According to r2SCAN+D3(BJ), carbon dioxide (CO2) (space group P42/mnm) (P = 4 GPa) has a cell volume per atom of 11.3 Å3/atom. In experiments on CO2 (Pa-3) at ambient pressure, the volume is 14.82 Å³/atom (150 K, diffraction).
According to PET-MAD-S 1.6 (machine-learned potential), dizirconium silicide (Zr2Si) (space group Pnma) ((001) plane strained biaxially by +1.2%) has an E_strained − E_unstrained of 3.265 meV atom⁻¹ and an average in-plane normal stress (+ tensile, − compressive) of 2.173 GPa.